YCuTe2 (P-3m1): calculated and measured properties

Band gap: calculated: B3PW91 1.30 eV; r²SCAN 0.45 eV; LDA 0.16 eV; TASK 0.78 eV; PBEsol 0.00 eV; WC 0.00 eV; B1WC 0.98 eV; AM05+U 0.19 eV; SCAN 0.35 eV; HSE06 0.71 eV | measured: 0.6 eV (low-temperature trigonal, ceramic)